Simulation summary

| Formula | Symmetry | Case | Theory | Remark | WF [eV] | observed |
|---|---|---|---|---|---|---|
| tantalum(IV) carbide | - | (001)-oriented film, ~9 Å thick, outermost Ta replaced by Nb | PBE | - | 3.30 | - |
| IrCuAl2 | Cmme, No. 67 | (1 1 0) face, film thickness 10.8 Å | rev-vdW-DF2 | - | 4.96 | - |
| TiGeS2Se2 | - | isolated sheet | LDA | doubtful | 6.08 | - |
| Hf3S4 | C2/m, No. 12 | (0 0 1) face, film thickness 5.6 Å | PBE | - | 3.58 | - |
| Na3Bi | - | (10-10) film, about 9 Å thick, with K for the outermost Na | MS2 | - | 2.19 | - |
| ordered WGe0.5Si1.5 | Amm2, No. 38 | (0 1 0) face, film thickness 6.9 Å | PBEsol | - | 4.44 | - |
| HfSn3Te2S6 | - | sheet | LDA | doubtful | 5.67 | - |
| dizirconium silicide | I4/mcm, No. 140 | (1 0 1) face, film thickness 10.3 Å | PBEsol | - | 3.40 | - |
| gold | - | (311)-oriented film, ~12 Å thick | PBE | - | 5.03 | - |
| cobalt metal | - | (111)-oriented film, ~10 Å thick, outermost Co replaced by Ru | LDA | - | 5.57 | - |
| YAl2N3 | P21/m | (100) surface, 5.6 Å film | PBEsol | - | 3.00 | - |
| graphite (carbon) | P63/mmc, No. 194 | isolated sheet, 5-layer | r2SCAN | doubtful | 4.37 | C (P63/mmc): work function 4.8 eV (film, 7 layers, Kelvin probe force microscopy in ultra-high vacuum) |
| FeSb2 | Pnnm | (001) surface, 6.6 Å film | PBE | - | 4.15 | - |
| CoNiSi4 | R-3m | (11-20) surface, 3.8 Å film | vdW-DF-C09 | - | 4.62 | - |
| Sb2InP3 | P-6m2, No. 187 | (11-20) face, film thickness 9.3 Å | PBE | - | 4.55 | - |
| zirconium(IV) carbide | - | (001)-oriented film, ~9 Å thick, outermost Zr replaced by Hf | LDA | - | 4.41 | - |
| CrSi | P213 | (001) surface, 6.8 Å film | PBE | doubtful | 4.28 | CrSi (P213): work function 3.47 eV (298 K) |
| CoNi2Si6 | Immm | (100) surface, 3.8 Å film | PBEsol | - | 4.62 | - |
| LiGeSi | R3m, No. 160 | (11-20) face, film thickness 5.8 Å | PBEsol+D3(BJ)+SOC | - | 4.05 | - |
| nickel | - | (0 0 1) face, film thickness 6.9 Å | revPBE | - | 4.76 | work function 5.22 eV ((001) face) |
| Zr4CN3 | C2/m, No. 12 | (0 1 0) face, film thickness 4.9 Å | PBEsol | - | 3.11 | - |
| TiSi | P63/mmc | (10-10) surface, 11.8 Å film | PBE | - | 4.35 | - |
| AuAg3 | P63/mmc, No. 194 | (0001) face, film thickness 9.6 Å | WC | - | 4.65 | - |
| AgCu | - | (001)-oriented film, ~9 Å thick, outermost Ag replaced by Ir | r2SCAN | - | 5.40 | - |
| Mn3Ir | - | (0001)-oriented film, ~8 Å thick, outermost Mn replaced by Al | WC | - | 4.70 | - |
| PdNiSi2 | P21/m, No. 11 | (0 1 0) face, film thickness 8.4 Å | r2SCAN | - | 4.81 | - |
| lithium iron arsenide | P4/nmm, No. 129 | (1 0 0) face, film thickness 7.6 Å | PBEsol | - | 4.19 | - |
| RuRh | C2, No. 5 | (1 0 0) face, film thickness 9.1 Å | r2SCAN | - | 4.73 | - |
| NaLaAg2Zn2 | Cm, No. 8 | (0 1 0) face, film thickness 9.3 Å | PBE | - | 2.98 | - |
| ordered W0.5Mo0.5GeSi | C2/m, No. 12 | (1 0 0) face, film thickness 16.0 Å | PBEsol | - | 4.50 | - |
| SnSi2CGe2 | Imm2 | (100) surface, 5.8 Å film | PBE | - | 4.73 | - |
| InAlCO | P3m1, No. 156 | (11-20) face, film thickness 5.1 Å | PBE | - | 4.20 | - |